| Crystal | Space group | Theory | Result | experiment |
|---|---|---|---|---|
| Rb2CrO4 | Pnma | HSE06 | theoretical least direct gap 4.60 eV | - |
| hexagonal aluminum monosulfide (AlS) | P63/mmc, No. 194 | HSE06 | theoretical least direct gap 3.16 eV | - |
| wurtzite-stannite CdGeLi2S4 | - | HSE06 | theoretical least direct gap 3.46 eV; theoretical band gap with spin-orbit coupling 3.45 eV | band gap 3.15 eV, band gap 3.15 eV |
| dugganite-type O14Pb3TeV2Zn3 | - | HSE06 | theoretical least direct gap 4.85 eV; density 6.18 g/cm³; energy above competing phases -27 meV/atom | density 6.374 g/cm³ (trigonal, polycrystal, X-ray density) |
| orthorhombic AsO2Tl | Pbcm, No. 57 | HSE06 | theoretical least direct gap 3.22 eV | - |
| hexagonal BMg2N3Zn | P63/mmc, No. 194 | HSE06 | theoretical least direct gap 2.08 eV | - |
| monoclinic As2In2Sr | P2/m, No. 10 | HSE06 | theoretical least direct gap 0.82 eV | - |
| monoclinic AsCl4Cs | P21, No. 4 | HSE06 | theoretical least direct gap 3.72 eV; theoretical band gap with spin-orbit coupling 3.69 eV | - |
| orthorhombic BeO4Y2 | Pnma, No. 62 | HSE06 | theoretical least direct gap 5.76 eV | - |
| Lu3TaO7 | C2221 | r²SCANh | theoretical least direct gap 4.93 eV; theoretical band gap with spin-orbit coupling 4.71 eV; density 9.71 g/cm³; energy above competing phases 11 meV/atom | - |
| trigonal ordered Mg0.2Zn0.8S | P3m1, No. 156 | HSE06 | theoretical least direct gap 3.39 eV; density 3.61 g/cm³; energy above competing phases 12 meV/atom | - |
| orthorhombic O4SbTa | Pnna, No. 52 | HSE06 | theoretical least direct gap 4.16 eV; density 7.41 g/cm³; energy above competing phases -25 meV/atom | O4SbTa (stibiotantalite, Pna21): density 7.5 g/cm³ (single crystal, specific gravity); O4SbTa (Pna21): band gap 3.7 eV (powder, diffuse reflectance) |
| hexagonal GaO3Y | P63cm, No. 185 | HSE06 | theoretical least direct gap 4.77 eV; density 5.60 g/cm³; energy above competing phases 34 meV/atom | - |
| monoclinic Al2Mg3N4 | C2/c, No. 15 | r²SCANh | theoretical least direct gap 4.21 eV; density 3.15 g/cm³; energy above competing phases 96 meV/atom | Al2Mg3N4 (hexagonal): density 3.05 g/cm³ |
| tetragonal InRbTe2 | I4/mcm, No. 140 | HSE06 | theoretical least direct gap 2.17 eV; theoretical band gap with spin-orbit coupling 1.58 eV | - |
| KLi2P | Pmmn | HSE06 | theoretical least direct gap 1.69 eV; density 1.61 g/cm³; energy above competing phases -14 meV/atom | - |